Relaxed structures from a DFT study of cubic BN (F-43m) with Si on 1.56% of the N sites (1.3×10²¹ cm⁻³); periodic array of neutral dopants, at the undoped r2SCAN lattice

They can include metastable forms, forms that only their symmetry keeps from distorting, and reference structures, such as a clean host or a free molecule. Many lattices were held, and may come from another functional.

A doped cell (64 B, 63 N and 1 Si atoms, net moment 1 μB), relaxed in r2SCAN on the undoped crystal's lattice:
128
Lattice="0 7.2194 7.2194 7.2194 0 7.2194 7.2194 7.2194 0" pbc="T T T"
B 3.609 3.61 0.001
N 0.899 0.949 0.949
N 2.709 2.712 0.904
N 4.508 4.51 0.904
N 6.271 6.32 0.949
B 0.001 1.826 1.826
B 3.61 1.806 1.806
B 1.806 3.61 1.804
B 5.414 3.609 1.806
B 3.609 5.413 1.804
B 7.217 5.412 1.818
B 5.393 7.219 1.826
B 9.027 7.222 1.818
N 2.709 0.904 2.712
N 0.903 2.707 2.707
N 4.512 2.707 2.707
N 2.709 4.51 2.703
N 6.315 4.51 2.712
N 4.512 6.316 2.707
N 8.122 6.317 2.71
N 6.314 8.125 2.715
B 3.609 0.001 3.61
B 1.806 1.804 3.61
B 5.414 1.806 3.609
B 0.001 3.588 3.588
B 3.61 3.609 3.609
B 7.218 3.61 3.61
B 5.415 5.413 3.61
B 9.026 5.413 3.612
B 3.631 7.219 3.588
B 7.218 7.221 3.612
B 5.415 9.024 3.61
N 4.508 0.904 4.51
N 2.709 2.703 4.51
N 6.315 2.712 4.51
N 0.899 4.466 4.466
N 4.516 4.51 4.51
N 8.122 4.513 4.513
N 2.753 6.32 4.466
N 6.317 6.317 4.513
N 9.926 6.317 4.513
N 4.52 8.125 4.509
N 8.122 8.121 4.513
N 6.314 9.919 4.509
B 3.609 1.804 5.413
B 7.217 1.818 5.412
B 5.415 3.61 5.413
B 9.026 3.612 5.413
B 3.623 5.412 5.412
B 7.219 5.414 5.414
B 10.827 5.413 5.413
B 5.417 7.221 5.413
B 9.024 7.219 5.414
B 12.62 7.222 5.412
B 3.631 9.046 5.415
B 7.218 9.022 5.413
B 5.393 10.808 5.415
B 9.027 10.816 5.412
N 6.271 0.949 6.32
N 4.512 2.707 6.316
N 8.122 2.71 6.317
N 2.753 4.466 6.32
N 6.317 4.513 6.317
N 9.926 4.513 6.317
Si 0.902 6.317 6.317
N 4.515 6.317 6.317
N 8.122 6.317 6.317
N 11.729 6.317 6.317
N 6.317 8.121 6.317
N 9.926 8.121 6.317
N 2.753 8.168 6.314
N 4.512 9.927 6.318
N 8.122 9.924 6.317
N 6.271 11.685 6.314
B 5.393 1.826 7.219
B 9.027 1.818 7.222
B 3.631 3.588 7.219
B 7.218 3.612 7.221
B 5.417 5.413 7.221
B 9.024 5.414 7.219
B 12.62 5.412 7.222
B 3.623 7.222 7.222
B 7.219 7.219 7.219
B 10.827 7.221 7.221
B 5.415 9.024 7.22
B 9.026 9.022 7.221
B 7.217 10.816 7.222
B 14.298 7.36 7.36
B 9.165 12.493 7.36
N 6.314 2.715 8.125
N 4.52 4.509 8.125
N 8.122 4.513 8.121
N 6.317 6.317 8.121
N 9.926 6.317 8.121
N 4.516 8.124 8.124
N 8.122 8.121 8.121
N 11.724 8.125 8.125
N 6.315 9.922 8.124
N 9.93 9.919 8.125
N 2.753 6.314 8.168
N 8.125 11.685 8.168
B 5.415 3.61 9.024
B 3.631 5.415 9.046
B 7.218 5.413 9.022
B 5.415 7.22 9.024
B 9.026 7.221 9.022
B 7.218 9.024 9.024
B 10.829 9.024 9.024
B 9.024 10.808 9.046
N 6.314 4.509 9.919
N 4.512 6.318 9.927
N 8.122 6.317 9.924
N 6.315 8.124 9.922
N 9.93 8.125 9.919
N 8.121 9.927 9.927
N 11.731 9.927 9.927
N 9.93 11.728 9.934
B 5.393 5.415 10.808
B 9.027 5.412 10.816
B 7.217 7.222 10.816
B 9.024 9.046 10.808
B 10.829 10.83 10.83
N 6.271 6.314 11.685
N 8.125 8.168 11.685
N 9.93 9.934 11.728
N 11.724 11.728 11.728
B 9.165 7.36 12.493
B 14.298 12.493 12.493
